Calculated properties

| Compound | Symmetry | System | Method | Remark | Result | observed |
|---|---|---|---|---|---|---|
| Mn2 O6 Ti1 | Pnnm | - | r2SCAN meta-GGA | - | modulus of rigidity 126 GPa; Young's modulus 324 GPa | - |
| Mo1 O5 P1 | P4/n | - | r2SCAN+U | - | bulk modulus 54 GPa | - |
| Hf5N6H2 | P-3m1 | (0001) surface | r2SCAN meta-GGA | - | specific surface energy 0.1 J m-2 | - |
| Cd7 Cu16 Pt1 S24 Si8 Te8 | Cm | (001) face | r2SCAN meta-GGA | may be polar | specific surface energy 0.4 J m-2 | - |
| YIrO4 | P21/c | - | r2SCAN meta-GGA | - | theoretical density 7.88 g/cc; energy relative to the most stable decomposition products 11 meV atom⁻¹; cohesion energy 5.87 eV per atom | - |
| KSc5O2 | P-6m2 | - | a learned potential, on slabs that it relaxed and DFT didn't | - | relative area of the predominant {hkl} family on the equilibrium crystal shape (ECS), from MLIP-optimized slabs without DFT reoptimization 64 %; elongation of the Wulff construction from slabs optimized with a machine learning interatomic potential but not with DFT 1; sphericity of the equilibrium crystal shape from slabs relaxed with a machine-learning potential rather than DFT 0.72 | - |
| Cd2 Ge1 N4 Sn1 | I-4 | (101) face | r2SCAN meta-GGA | may be polar | specific surface energy 1.9 J m-2 | - |
| Ba3Sr6Mg6Cu6As4P8 | C2/m | Cu vacancy | a hydrogen-like model (on r2SCAN's band mass) | a hydrogen-like estimate | acceptor ionisation energy (EA − EV) 0.02 eV; ionization energy of the deepest defect level, measured from the nearer band edge 0.02 eV | - |
| Fe1 Sn1 Ti1 | F-43m | - | r2SCAN meta-GGA | - | volume 19 Å3/atom | volume 21.14 Å³/atom (diffraction) |
| Ba5 In1 Pt2 | I4/mcm | - | r2SCAN meta-GGA | - | modulus of rigidity 10 GPa; Young's modulus 27 GPa | - |
| Cs2 Ge15 Ni33 | P-3m1 | - | r2SCAN+rVV10 | - | formation energy -0.2 eV per atom | - |
| P1 Ta3 | I-42m | (110) face | r2SCAN+rVV10 | - | work function 3.8 eV | - |
| Ga6 Na4 Pt7 | Im-3m | (111) face | r2SCAN meta-GGA | - | specific surface energy 1.0 J m-2 | - |
| beta-AgGaO2 | - | neutral O-site vacancy | r2SCAN meta-GGA | - | vacancy-induced change in total magnetic moment 0.00 μB | - |
| B2 Cu3 O6 | I-4 | - | r2SCAN+U+rVV10 | - | theoretical density 4.48 g/cc; energy relative to the most stable decomposition products 62 meV atom⁻¹ | - |
| Ga2Te3 | C2221 | (310) surface | r2SCAN+rVV10 | - | specific surface energy 0.4 J m-2 | - |